Simulation summary

- AlBNP (R3m, no. 160): PBE+D3(BJ) bulk modulus K 172 GPa
- ferroelectric NbLiO3 (R3c, no. 161): GGA-PBEsol bulk modulus K 116 GPa [experiment: bulk modulus 117.38 GPa (trigonal, single crystal, 298 K, Hill average of single-crystal constants, adiabatic, ultrasonic pulse)]
- TiPt2 (Cmmm): GGA-PBEsol bulk modulus K 244 GPa
- AlNaSi (P4/nmm, no. 129), pressure: 4 GPa: GGA-PBEsol bulk modulus K 60 GPa
- Ru3Al (Immm): GGA-PBEsol bulk modulus K 272 GPa
- AgLaSb2 (P4/nmm, no. 129), pressure: 8 GPa: GGA-PBEsol bulk modulus K 104 GPa [experiment: AgLaSb2 (P4/nmm) at ambient pressure: bulk modulus 74 GPa (powder, synchrotron XRD in a diamond anvil cell)]
- α-BeSO4, (001) biaxial strain, ε = -1.2%: GGA-PBEsol bulk modulus K 34 GPa
- wurtzite BP: GGA-PBEsol bulk modulus K 170 GPa [experiment: BP (F-43m): bulk modulus 172 GPa]
- rock-salt ScAs, pressure: 10 GPa: GGA-PBEsol bulk modulus K 131 GPa
- Tc (Fm-3m, no. 225): r²SCAN bulk modulus K 318 GPa [experiment: Tc (P63/mmc): bulk modulus 288 GPa (X-ray diffraction in a diamond anvil cell to 67 GPa)]
- alpha-quartz SiO2 (P3121): PET-OMAD-S (machine-learned potential) bulk modulus K 33 GPa [experiment: bulk modulus 37 GPa (quartz, adiabatic)]
- 2H-SnS2 (P-3m1, no. 164), pressure: 3 GPa: PBE+D3(BJ) bulk modulus K 59 GPa [experiment: SnS2 (berndtite, P-3m1): bulk modulus 29 GPa (single crystal, isothermal, linear P-V fit to 5 GPa, static compression)]
- double perovskite BiNaCs2Cl6: GGA-PBEsol bulk modulus K 20 GPa
- hawleyite (CdS): GGA-PBEsol bulk modulus K 61 GPa [experiment: CdS (wurtzite, P63mc): bulk modulus 62.7 GPa]
- rock-salt CaTe (Fm-3m, no. 225), (001) biaxial strain, ε = -1%: GGA-PBEsol bulk modulus K 44 GPa [experiment: unstrained CaTe (Fm-3m): bulk modulus 42 GPa (powder)]
- NbTiTaN3 (I4mm, no. 107): GGA-PBEsol bulk modulus K 330 GPa
- hcp Mg, pressure: 0.5 GPa: PET-OMAD-S (machine-learned potential) bulk modulus K 37 GPa [experiment: Mg (hcp, P63/mmc) at ambient pressure: bulk modulus 35.4 GPa (polycrystal)]
- ordered Sn0.5Ge0.25Si0.25 (P-4m2, no. 115): GGA-PBEsol bulk modulus K 56 GPa
- B2 AlIr (Pm-3m, no. 221): GGA-PBEsol bulk modulus K 250 GPa
- B3 ZnO, (001) biaxial strain, ε = +2.25%: GGA-PBEsol bulk modulus K 140 GPa [experiment: unstrained ZnO (P63mc): bulk modulus 143.6 GPa (ultrasonics)]
- NbZr2TaN4 (P-6m2, no. 187): GGA-PBEsol bulk modulus K 304 GPa
- α-Sn, uniaxially strained by -2.4% along [110]: GGA-PBEsol bulk modulus K 45 GPa [experiment: unstrained Sn (α (diamond cubic), Fd-3m): bulk modulus 42.6 GPa]
- Mo2WNb (Cmmm, no. 65): PET-OMAD-S (machine-learned potential) bulk modulus K 238 GPa
- BeAu (Pm-3m): PET-OMAD-S (machine-learned potential) bulk modulus K 153 GPa